Calculated properties

At the GGA-PBE level, ordered AlAs$_{0.75}$Sb$_{0.25}$ in Amm2, orthorhombic (remark: without LO-TO splitting) shows a highest optical phonon frequency at Γ of 364 cm-1.
According to GGA-PBE, Mn2Sn2Ge in Cmce has a net magnetization of 1.05 μB per atom.
According to PET-OMat-S (machine-learned potential), SrFeNO2 in P4/mmm (remark: without LO-TO splitting) has a highest optical phonon frequency at Γ of 523 cm-1.
According to GGA-PBE, MAX-phase AlTi$_{2}$N (-2.4% equibiaxial strain in (0001)) has a density of states within about 0.2 eV of the Fermi energy of 0.457 states/eV per atom, a strain energy of 16.42 meV atom⁻¹ and an average in-plane stress (σ$_{xx}$ + σ$_{yy}$)/2 (tensile > 0) of -8.698 GPa.
At the LAK level, Ag$_{5}$FI$_{4}$ in I4/mmm, tetragonal shows a calculated direct gap E$_{g}$,dir of 1.533 eV.
According to SCAN, Sn$_{3}$PbBa$_{2}$O$_{9}$ in P4/mmm, tetragonal (+2% [100] uniaxial strain) has a calculated direct gap E$_{g}$,dir of 2.152 eV.
According to rVV10, GeSb$_{2}$Se$_{4}$ in R3m, rhombohedral has a length of lattice vector a of 4.088 Å, a unit cell dimension c of 39.54 Å, a volumetric mass density of 5.503 g cm⁻³ and a mean nearest-neighbour (NN) spacing of 2.825 Å.
According to optB88-vdW, 2H-WSe$_{2}$ (uniaxially strained by -3.6% along [0001], zero transverse strain) (remark: without LO-TO splitting) has a highest optical phonon frequency at Γ of 299 cm-1. Experiment gives unstrained WSe2 (P63/mmc) a highest zone-centre phonon of 310 cm⁻¹ (resonant Raman scattering).
According to GGA-PBEsol, cubic CdS in F-43m, cubic (+1% [001] uniaxial strain) (remark: doubtful) has a direction-averaged optical dielectric constant of 6.485 and an orientationally averaged refractive index in the long-wavelength limit of 2.547. Experimentally, unstrained CdS (hawleyite, F-43m) has a refractive index of 2.5 (at 589 nm). Experimentally, unstrained CdS (zincblende, F-43m) has an electronic permittivity of 5.27.
According to HSE06@PBE, C-type Lu$_{2}$Si$_{2}$O$_{7}$ (+2% equibiaxial strain in (010)) has a calculated direct gap E$_{g}$,dir of 6.559 eV. Measurements on unstrained Lu2Si2O7 (C2/m) find an optical gap of 7.15 eV (10 K, exciton peak in synchrotron VUV luminescence excitation).
At the B3LYP+D3(BJ) level, ordered In$_{0.375}$Al$_{0.625}$Sb in Cm, monoclinic (+3% equibiaxial strain in (010)) shows a calculated band gap E$_{g}$ of 1.15 eV.
According to r²SCAN, Pt$_{4}$YLaSi$_{4}$ in Cmmm, orthorhombic (+0.5% [100] uniaxial strain) has a longest Pt–X distance (X = first-shell neighbor) of 2.738 Å and an average strain perpendicular to the loading direction of -0.212 %.
At the GGA-PBEsol level, ScMgSe$_{2}$I in I-4m2, tetragonal (under 6 GPa) (remark: without LO-TO splitting) shows a highest optical phonon frequency at Γ of 344 cm-1.
At the HSEsol level, ordered CdSe$_{0.5}$Te$_{0.5}$ in R3m, rhombohedral ((0001) in-plane biaxial strain of +3%, no out-of-plane cell relaxation) shows a calculated band gap E$_{g}$ of 0.93 eV.
At the PET-OMat-S+D3(BJ) (machine-learned potential) level, Si$_{3}$As$_{3}$N in P6$_{3}$/m, hexagonal (-1.5% equibiaxial strain in (0001)) shows a mean atomic volume of 20.0 Å3/atom.
According to DFT-LDA, layered perovskite MnRb$_{2}$F$_{4}$ has a highest spin moment of any atom of 4.751 μ_B.